{"compound": "Li₂TaNbO₆", "space_group": "R3̄, #148", "system": "under uniaxial strain of -0.5% in the [112̄0] direction", "method": "revPBE", "theoretical band gap [eV]": 2.81}
{"compound": "TiRu₃O₈", "space_group": "C2/m, #12", "system": "-3% [001] uniaxial strain, lateral dimensions fixed", "method": "MACE-MPA-0 (machine-learned potential)", "total energy per atom referenced to zero strain [meV atom⁻¹]": 7.774, "longitudinal stress in uniaxial tension (+) or compression (−) [GPa]": -7.492}
{"compound": "1T-HfS₂", "space_group": "P3̄m1, #164", "method": "PBE+D3(BJ)", "cell parameter a [Å]": 3.598, "unit-cell edge length c [Å]": 5.756, "density ρ [g cm⁻³]": 6.243, "average nearest-neighbor distance ⟨d_NN⟩ [Å]": 2.536, "distance from sulfur to the closest atom in its first coordination shell [Å]": 2.536, "longest S–neighbour distance in the first coordination sphere [Å]": 2.536, "measured": "a = 3.63, c = 5.854 Å (1T), density = 6.03 g/cm³ (hexagonal, theoretical density)"}
{"compound": "Al₈Te₂Se₃S₃", "space_group": "Cm, #8", "method": "PBE0@PBE", "theoretical band gap [eV]": 2.47}
{"compound": "Na3OCl", "space_group": "Pm-3m", "system": "+1% biaxial strain in the (001) plane", "method": "MACE-MPA-0+D3(BJ) (machine-learned potential)", "volume per atom [Å³ per atom]": 18.5, "measured": "unstrained Na3OCl (Pm-3m): volume = 18.18 Å³/atom (diffraction)"}
{"compound": "Sc₂TaNbO₈", "space_group": "I4̄, #82", "system": "(001)-plane biaxial strain: -3%", "method": "MACE-MPA-0+D3(BJ) (machine-learned potential)", "total energy per atom referenced to zero strain [meV atom⁻¹]": 29.75, "mean in-plane normal stress in the tension-positive convention [GPa]": -15.06}
{"compound": "ScInGa2O6", "space_group": "R3", "system": "+1.5% biaxial strain in the (0001) plane", "method": "MACE-MPA-0 (machine-learned potential)", "volume per atom [Å³ per atom]": 11.5}
{"compound": "ordered Ni₃Ge₀.₅Si₀.₅", "space_group": "P4/mmm, #123", "system": "(001)-plane biaxial strain: -3%", "method": "GGA-PBE", "volume per atom [Å³ per atom]": 10.8}